Calculations on rock-salt scandium monoselenide (+2.4% uniaxial strain along [111], other dimensions held) with DFT-PBE yield a density of electronic states g(E) within roughly 0.2 eV on either side of the Fermi level of 0.664 states/eV per atom, a ⟨vF⟩ of 6.026 10⁵ m/s, a strain energy of 3.904 meV/atom and a σ_uniaxial (tensile > 0) of 2.543 GPa. With DFT-PBEsol, we obtain for CSi7 (R3) (-1.5% uniaxial strain along [11-20], other dimensions held) an average nearest-neighbour interatomic distance of 2.069 angstrom, a shortest Si–neighbor distance in the first coordination shell of 1.901 angstrom and a maximum first-shell bond length around silicon of 2.361 angstrom. With PET-MAD-S 1.6+D3(BJ) (machine-learned potential), we obtain for AlN (Fm-3m) (-3% biaxial strain in the (001) plane) an average volume per atom of 7.8 Å³/atom. In experiments on unstrained AlN (P63mc), the volume is 10.43 Å³/atom (diffraction). Calculations on VAl3O6 (R3) (-3% biaxial strain in the (0001) plane) with DFT-PBE yield a magnetic moment of 0.20 Bohr magnetons per atom. Calculations on Li8GeO6 (P63cm) (+4.5% uniaxial strain along [1-100], other dimensions held) with DFT (LDA) yield an average nearest-neighbour interatomic distance of 1.864 angstrom, a shortest O–neighbor distance in the first coordination shell of 1.751 angstrom and a maximum first-shell bond length around oxygen of 2.258 angstrom. Calculations on BiSbSTe2 (R3m) with PBE+D3(BJ) yield a lowest zone-center optical phonon frequency (negative if imaginary) of 47.11 cm^-1. Calculations on hexagonal lanthanum oxide (+3% biaxial strain in the (0001) plane, other dimensions held) with DFT-PBE yield an electron effective mass of 1.40 m_e. With DFT-r2SCAN, we obtain for GaAl3As4 (Cc) an average nearest-neighbor distance at the 4-coordinate As site of 2.458 angstrom. Calculations on ordered In0.2Ga0.2Al0.6As (R3m) (+1.5% biaxial strain in the (0001) plane, other dimensions held) with PET-MAD-S 1.6 (machine-learned potential) yield a strain energy of 5.111 meV/atom and an average in-plane stress (σxx + σyy)/2 (tensile > 0) of 2.224 GPa. With r²SCAN+D3(BJ), we obtain for cubic cesium lead bromide an electron effective mass of 0.22 m_e. Calculations on HfPtS2Se2 (P3m1) with rev-vdW-DF2 yield a heat of formation of -0.97 eV/atom. With MACE-MPA-0 (machine-learned potential), we obtain for InAl3O6 (Cm) a lowest zone-center optical phonon frequency (negative if imaginary) of 84.71 cm^-1. With PET-OMat-S (machine-learned potential), we obtain for ZrWN2 (R-3m) an average volume per atom of 11.1 Å³/atom. Calculations on ordered ZnGa0.5Al1.5O4 (Cm) with MACE-MPA-0+D3(BJ) (machine-learned potential) yield a heat of formation of -2.46 eV/atom. With DFT-r2SCAN, we obtain for Mn3Co3AsP2 (P-62m) (+6.75% shear strain between [1-100] and [11-20]) (remark: doubtful: it includes the strain energy of another functional's geometry) a strain energy of 16.53 meV/atom. Calculations on ZrMoIr2Si2 (Pmc21) with DFT-r2SCAN yield a density of electronic states g(E) within roughly 0.4 eV on either side of the Fermi level of 0.432 states/eV per atom.